First-principles data

According to r2SCAN+rVV10, InSn2S4 (Cmmm) has an enthalpy of formation of -0.56 eV atom⁻¹.

According to r2SCAN+rVV10, PbZrO4(11-1) surface (P2/c) has an E_surf of 1.27 J/m2.

In the lab, MgTiO3 (R-3) shows a band gap of 3.7 eV (geikielite). According to HSE06, geikielite (MgTiO3) (R-3) has a theoretical VBM–CBM gap of 5.28 eV.

At the r²SCAN level, Hf2CoIn (Fm-3m) shows a highest magnetic moment on any atom of 1.88 Bohr magnetons, a magnetization of 0.00 T, a spin polarization ratio at the Fermi energy (absolute value) of 0.00 % and an E(lowest non-FM order) − E(FM) of -889 meV per magnetic atom.

According to r2SCAN with independent particles and HSE06's gap, at 589 nm, MgZn4S5 (P3m1) has a double refraction at 589 nm (if that is longer than the direct-gap wavelength) of 0.008 and a refractive index at 589 nm (for photon energies below the direct gap) of 2.30.

According to r²SCAN, spinel CdCr2O4 (Fd-3m) has an elastic shear modulus of 56 GPa and a Young's modulus of elasticity of 152 GPa.

At the LDA level, ScSe5 (Cmcm) shows an atomic volume of 24.0 Å³ per atom.

According to r²SCAN, the (216) surface of La2SnO5 (Pnma) has an E_surf of 0.91 J/m2.

As measured, BaMoO4 (I41/a) has a volume of 16.67 Å³/atom (298 K, diffraction). According to r²SCAN, tetragonal barium molybdate has an atomic volume of 16.8 Å³ per atom.

At the r²SCAN level, YCu4Zn4Ga4 (I4/mmm) shows a magnetization M of 0.00 Bohr magnetons per atom.

At the r²SCAN level, Th2C (R-3m) shows an atomic volume of 24.9 Å³ per atom.

At the r²SCAN level, Zr2InN (P6_3/mmc) shows a r2SCAN electron-phonon resistivity at 300 K in the lowest-resistivity direction of 29.59 μΩ·cm.

At the PBEsol level, Hf3Rh (I-42m) shows an enthalpy of formation of -0.42 eV atom⁻¹.

At the r2SCAN with the gap of HSE06, with independent particles level, GaAsSe3 (Cmc2_1) shows a largest principal refractive index in the long-wavelength limit of 4.02 and a WDD single-effective-oscillator energy E_o of 3.1 eV.

According to r2SCAN+rVV10, Sc3HfO(112) surface (P4/mmm) has an E_surf of 1.65 J/m2.

At the r²SCAN level, Ba3CoO5 (I4/mcm) (remark: the magnetic order is undecided) shows a highest magnetic moment on any atom of 2.93 Bohr magnetons, a magnetization of 0.38 T and an E(lowest non-FM order) − E(FM) of -2 meV per magnetic atom.

According to r²SCAN, Sc3Te2S2 (C2/m) has a √⟨v_F²⟩ of 4.90 10⁵ m/s, a plasma frequency ω_p along a of 2.16 eV, a plasma frequency for light polarized along b of 3.56 eV and a Drude plasma frequency for E ∥ c of 2.38 eV.

According to r²SCAN, brezinaite (Cr3S4) (C2/m) has a theoretical VBM–CBM gap of 0.00 eV.

At the r2SCAN+DMFT at 600 K with a fixed double counting, paramagnetic, from the conductivity under 0.5 eV level, L10 iron palladium shows an effective plasma frequency ω_p from the DMFT optical spectral weight below 0.5 eV of 4.60 eV.

At the r²SCAN level, the (102) surface of Ag2CdSiTe4 (I-42m) shows an E_surf of 0.29 J/m2.

According to r2SCAN with the gap of HSE06, with independent particles, GaAl2N3 (Cmc2_1) has an extinction coefficient k of the film at 193 nm of 0.23 and a 193 nm refractive index (RI) of the film of 2.64.

According to r2SCAN+U+rVV10, LiAlTiO4 (P4322) has a magnetization M of 0.00 Bohr magnetons per atom.

As measured, Cd(OH)Cl (P63mc) has a volume of 14.87 Å³/atom (diffraction). At the r2SCAN+D4 level, cadmium hydroxychloride (Cd(OH)Cl) (P-3m1) shows an atomic volume of 15.3 Å³ per atom.

When Zr (P63/mmc) is measured, the superconducting temperature is 0.6 K. According to anisotropic Eliashberg theory in r2SCAN, Zr (Fm-3m) has a superconducting transition temperature from anisotropic Eliashberg theory with the r2SCAN functional of 12.6 K.

In experiments on ZnS (phase not stated), the ionisation energy is 7.5 eV (photothreshold). At the r²SCAN level, the (11-20) surface plane of zinc sulfide (ZnS) (R3m) shows an ionisation energy of 6.39 eV.

At the HSE06 level, MgZn2(AsO4)2 (P2_1/c) shows a magnetization M of 0.00 Bohr magnetons per atom.

According to HSE06, on the structure from r2SCAN+U, of the electrons alone, at long wavelengths, Sr2NiMoO6 (I4/m) has a birefringence Δn of 0.003 and a refractive index (RI) of 2.174.

At the r²SCAN level, Mn2Pt5Zn (Pbam) shows an elastic shear modulus of 82 GPa and a Young's modulus of elasticity of 216 GPa.

According to HSE06, SrGe4O9 (P321) has a theoretical minimum vertical gap between the valence and conduction bands of 5.22 eV, a volumetric mass density of 4.84 g/cm³ and an energy relative to competing phases of -18 meV per atom.

According to r2SCAN, Reuss's bound at 300 K, NaGe3P3 (Pmc2_1) has a r2SCAN Reuss-averaged bulk modulus at 300 K of 28.0 GPa.

At the r2SCAN+rVV10 with independent particles and HSE06's gap, at long wavelengths level, Cu2GeSeS2 (Cc) shows a long-wavelength birefringence in the independent-particle approximation of 0.125 and a long-wavelength refractive index (IPA) of 3.18.

According to r²SCAN, Sr2PtZn3 (Cm) has a volumetric mass density of 6.63 g/cm³, an energy relative to competing phases of 25 meV per atom, an energy of cohesion of 2.77 eV atom⁻¹ and a DOS at E_F of 0.57 per eV per atom.